First-principles data

clean Si(001)-2×1 with rebonded SB steps, reaction C2H4(g) → C2H4* (addition to dangling bonds; one C atom bonds to each site) at the two atoms of the upper terrace's last dimer (bare Si and bare Si), 4.73 nm² cell by r²SCAN+rVV10 (remark: not checked against measurements; the steps were kept buckled, though a level form with spins is lower in some methods) => ΔE_ads before reaction (negative if bound) -0.63 eV, E(product) − E(separated reactants) -2.29 eV
N dangling bond bonded to two Si and one Ga, close to the interface of Si3N4 on polar Al0.25Ga0.75N faces, 1.1 Å into the amorphous Si3N4 from interface 1, the metal face, (0001), of Al0.25Ga0.75N against Si3N4, total charge 0, reaction: N• + H2 → N-H + H by LC-ωPBE (remark: one path at one site in one model; the released atom ends up bonded, not free; not checked against measurements) => ΔE_IS vs. DB⁰ + H2(g) 1.87 eV, E_TS − E(DB⁰) − E(H2, gas) 2.03 eV, ΔE_FS vs. DB⁰ + H2(g) -0.04 eV, reaction energy from isolated reactants to isolated products 0.13 eV
polar o-HfO2 co-doped on the cation sublattice with Sc (3.12%) and Ta (3.12%), no applied stress, one SQS realization with cell contents Hf30ScTaO64 by r2SCAN meta-GGA (remark: not checked against measurements) => theoretical band gap E_g (counting any defect levels) 4.22 eV
a shorted capacitor of tetragonal (P4mm) PbZr0.5Ti0.5O3 (001) between SrO-ended SrMoO3(001) electrodes, 17 cation planes thick, ending in (Zr,Ti)O2, ordered alloy, cubic perovskite SrMoO3 strained to fit the film, abrupt single-domain model, at the interface that the polarization points away from by r²SCAN+rVV10 (remark: not checked against measurements) => interfacial Ti–Sr contact density (Ti in the film, Sr in the electrode) 12.6 per nm², shortest contact distance between film Ti and electrode Sr atoms 3.44 angstrom, mean contact distance between the film's titanium and the electrode's strontium atoms 3.44 angstrom
pristine Cu(111), tricarbonyl(trimethylenemethane)ruthenium adsorbed on a full inhibitor layer of hexafluoroacetylacetone (enol) (bound by Hhfac → C5HO2F6* + ½ H2; 2.7 per nm²), surface cell area 1.48 nm² by optB88-vdW//r²SCAN+rVV10 (remark: not checked against measurements) => molecular ΔE_ads (negative for binding) -0.53 eV
rearranged form of bare β-Ga2O3(010), after replacing 5.1 O per nm² by 2 Cl each, reaction O(surface) + Cl2(g) → 2 Cl(surface) + 1/2 O2(g), 1.37 nm² cell by RPBE//r²SCAN+rVV10 (remark: not checked against measurements; a rebuilt layer, which a real surface needn't reach) => mean reaction energy between zero coverage and this coverage -0.58 eV
amorphous InGaZnO4, In atom (neighbours O at 2.14, 2.16, 2.19, 2.20 and 2.20 Å; H at 1.92 Å; nearest metal In at 3.12 Å; 1.92 Å from the defect) at an O vacancy holding one H (charge -1; as H on metal; the missing O was bonded to 3 In and 1 Ga; nearest metals In at 2.1 Å, In at 2.3 Å, Ga at 2.4 Å, In at 2.6 Å and Ga at 3.7 Å) by HSE06 ΔSCF on r²SCAN geometries (remark: not checked against measurements; a learned potential made the glass; metals trap two of the electrons, and in HSE06 such forms are almost never as stable as charge +1; without the cell's charged background, about 0.2 eV higher per unit of positive charge) => In 3d chemical shift in binding energy, referenced to the average of all In sites in the defect-free film -0.27 eV
amorphous 1:3:2 indium-gallium-zinc oxide, O atom (bonded to 1 In and 2 Ga; 3.92 Å from the defect) at an O vacancy holding two H (charge +2; as one H on metal and a hydroxyl; the missing O was bonded to 1 In, 1 Ga and 2 Zn; nearest metals Ga at 1.7 Å, Zn at 2.1 Å, Zn at 2.3 Å, In at 2.8 Å and Ga at 3.5 Å) by r2SCAN meta-GGA (remark: not checked against measurements; a learned potential made the glass; without the cell's charged background, about 0.2 eV higher per unit of positive charge; with the core hole its sign may differ) => initial-state O 1s binding energy relative to the average for oxygen in the defect-free film 0.33 eV, O 1s binding energy shift in the initial-state approximation, relative to the same atom without the defect 0.49 eV
gaseous GaMe(PH3), name: methyl(phosphine)gallium by ωB97M-V//ωB97X-D3(BJ) (remark: not checked against measurements) => ionization energy without geometry relaxation 7.40 eV, adiabatic ionization energy 7.01 eV
pyrite-type PtSb2 (space group Pa-3) by r2SCAN meta-GGA => a 6.504 angstrom; vs experiment: a = 6.44 Å
product complex of the gas-phase silylation Rh(cod)Cp + SiH4 → Rh(SiH3)(cod) + CpH, singlet; cod: 1,5-cyclooctadiene by ωB97M-V//ωB97X-D3(BJ) (remark: not checked against measurements) => relative enthalpy at 298 K (vs. separated reactants) 34.0 kJ/mol
slab model of the cubic ZrO2 (111) surface (Fm-3m, free-standing, 4 cation layers), adsorbates: none, symmetry: constrained by r²SCAN+rVV10 (remark: not checked against measurements) => polymorph energy of the bulk from which the slab was cut, measured from the monoclinic (P21/c) bulk 138.1 meV per cation
gaseous PtS, name: platinum monosulfide by PBE0-D3(BJ)//ωB97X-D3(BJ) (remark: the singlet is spin-contaminated, so the true gap is probably about twice this) => ΔE_elec(singlet − triplet) 0.24 eV
regular Si-O bond near the interface of nitrided SiO2 on 4H-SiC(11-20), 0.7 Å into the amorphous SiO2 from interface 1, total charge 0, reaction: Si-O + H2 → Si-H + H-O by HSE06 hybrid DFT (remark: one path at one site in one model; not checked against measurements) => E_IS relative to neutral site + H2(g) 0.30 eV, E_TS relative to neutral site + H2(g) 2.71 eV, ΔE_FS vs. neutral site + H2(g) 2.11 eV
CH3CH(CH3)CH3(ads) → CH3C(CH3)CH3(ads) + H(ads) on Al-terminated RuAl(100) by optB88-vdW//rev-vdW-DF2 (remark: the same calculation in rev-vdW-DF2 missed its lab check) => activation barrier relative to the adsorbed reactant 1.65 eV, energy of the activated complex relative to the reactant in the gas phase 1.20 eV
Be substituting for Sn in free-standing monolayer 1T-SnS2 by r²SCAN+rVV10 + SOC (remark: one charge is never the lowest in HSE06 (negative U); such values missed their lab check) => (0/−1) defect level above the top of the valence band 2.00 eV, (0/−1) defect level below the bottom of the conduction band -0.05 eV, CTL (0/-1) w.r.t. vacuum -5.11 eV, (−1/−2) defect level above the top of the valence band 1.70 eV, (−1/−2) defect level below the bottom of the conduction band 0.26 eV, CTL (-1/-2) w.r.t. vacuum -5.41 eV
B at the Σ7 (0001) twist grain boundary in hcp Ru, one solute atom per 1.33 nm² by r2SCAN meta-GGA (remark: this method missed its lab check) => solute trapping energy at the most stable trap site relative to an interstitial site in bulk Ru, negative if trapped -1.34 eV
ligand-transfer intermediate in the gas-phase reaction Ti(CH3)Cl3 + Al(CH3)3 → Ti(CH3)2Cl2 + Al(CH3)2Cl, singlet state, old and new bonds both present by ωB97X-D3(BJ) => Ti–Cl separation for the bond that undergoes scission in the reaction 2.57 angstrom, Ti-Cl MBO (bond broken on reaction) 0.50, Al–C separation for the bond that undergoes scission in the reaction 2.03 angstrom, Al-C MBO (bond broken on reaction) 0.71, Ti–C distance (bond formed in the reaction) 2.43 angstrom, Ti-C Mayer bond order (bond formed by the reaction) 0.50
Zn/Ta co-substituted wurtzite GaN with cation-site fractions of 33.3% Zn and 16.7% Ta, zero external stress, single Ga24Zn16Ta8N48 SQS cell, concerted ferroelectric switching via layered hexagonal geometry by HSE06 on r²SCAN+rVV10 geometries => theoretical band gap E_g (at the transition state) 2.69 eV
an adatom of Au on free-standing monolayer SnSe (puckered) by HSE06 hybrid DFT (remark: not checked against measurements) => E_f(q = 0), μ_Au = μ(fcc Au) 1.62 eV
LaF3 in its bulk form (space group P-3c1), etch reaction LaF3(s) + NH3(g) → LaF3(NH3)(g) by r²SCAN+rVV10 => energy of the overall reaction per atom removed 3.62 eV
NbN (space group P-6m2), Al on N's site by optB86b-vdW on r²SCAN geometries (remark: not checked against measurements) => defect formation energy of dissolved Al, chemical potentials set by bulk Al and N2 8.72 eV
bcc Mo(110) / C11b WSi2(110) junction, listed bottom to top, common cell with 10:4 surface unit cells, peak strain 0.7%, successive crystals' close-packed directions rotated 5° by PBEsol + SOC + Landauer transport (remark: the same calculation in r2SCAN missed its lab check on sharp joins of pure metals; an idealized interface; sensitive to the cell, as the crystal has few channels; a lower structure may exist) => RA 8.59 fΩ m², average electron reflection coefficient, incident from the bottom Mo 93.4 %, mean electron reflection probability for incidence from the upper WSi2 41.1 %, Landauer conductance divided by cross-sectional area 0.07826 ×10¹⁵ S/m²
single gas-phase pair of neutral O and Bi atoms, lowest state found, E(AB) − E(A) − E(B) by scalar-relativistic LDA (remark: not checked against measurements; lacks spin-orbit coupling, which matters here) => interaction energy at a separation of 0.9 Å 129.8 eV, interaction energy at a separation of 1 Å 80.45 eV, interaction energy at a separation of 1.1 Å 48.50 eV, interaction energy at a separation of 1.2 Å 27.28 eV, interaction energy at a separation of 1.3 Å 13.76 eV, interaction energy at a separation of 1.4 Å 5.313 eV
amorphous In-Ga oxide (In:Ga = 1:1), O atom (bonded to 3 In and 1 Ga at 1.90 to 2.36 Å), defect-free, quenched sample 1 by r2SCAN meta-GGA (remark: such values missed their lab check; a learned potential made the glass) => ¹⁷O QCC (C_Q) -3.19 MHz, asymmetry parameter η of the electric field gradient tensor 0.83
single gas-phase pair of neutral Y and Cs atoms, lowest state found, E(AB) − E(A) − E(B) by scalar-relativistic LDA (remark: not checked against measurements) => interaction energy at a separation of 2.4 Å 1.217 eV, interaction energy at a separation of 2.6 Å 0.231 eV, interaction energy at a separation of 2.8 Å -0.251 eV, interaction energy at a separation of 3 Å -0.497 eV, interaction energy at a separation of 3.25 Å -0.627 eV
[AsOCl(OH)]⁻ anion in water, trigonal-pyramidal geometry, singlet state by ωB97M-V/SMD//B3LYP-D4 with 12 explicit outer waters => sum of IAO charges on the outer-shell water molecules -0.23 e
monoclinic HfO2 (space group P21/c), Pd on Hf's site, net spin 1 μB at charge -1 and 0 μB at charge -2, in a metastable form at charge -1 by HISS (remark: a lower electronic state was found; the carrier changes its orbital on the way; the host also self-traps holes; from an extrapolated curve; such barriers missed their lab check, and real ones can be far lower) => ΔE_b for hole capture, q = -2 (classical, from potential energy curves along the configuration coordinate) 0.41 eV
MoF5 on Mo(110) by r²SCAN+rVV10//rev-vdW-DF2 (remark: the same calculation in rev-vdW-DF2 missed its lab check on binding energies; some starts fell apart, so it may be short-lived) => Gibbs adsorption energy within the harmonic approximation at 200 °C and 10 Pa -3.06 eV, Gibbs adsorption energy within the harmonic approximation at 300 °C and 10 Pa -2.76 eV, Gibbs adsorption energy within the harmonic approximation at 400 °C and 10 Pa -2.47 eV
SiO2 on Si(110), Si atom (bonded to 4 Si at 2.34 to 2.35 Å; 2.6 Å from the defect's centre; 6.5 Å into the Si from the interface) at interstitial H (charge -1; 8.2 Å into the Si from the interface) in a stack by HSE06 hybrid DFT (remark: one small model of the interface) => IAO-derived net atomic charge q(Si) in the ground state -0.01 e
body-centered cubic tantalum, ruthenium–vacancy pair, in the energetically most favorable arrangement on its migration route by RPBE (remark: the same calculation in PBEsol missed its lab check) => lowest principal elastic dipole moment (positive sign: defect expands the lattice) -16.3 eV, P_2, elastic dipole tensor eigenvalue with P_1 ≤ P_2 ≤ P_3 (positive for expansion) -16.0 eV, elastic dipole tensor, max. principal value (> 0 for expansion) -16.0 eV
perovskite SrTiO3:Ca (4 Ca_Sr per 8 f.u.), one quasi-random cell, (001) film at -1% biaxial strain, space group Pm by GGA-PBEsol (remark: not checked against measurements; for one orientation of the dopants) => average biaxial stress (+ tensile, − compressive) -2.1 GPa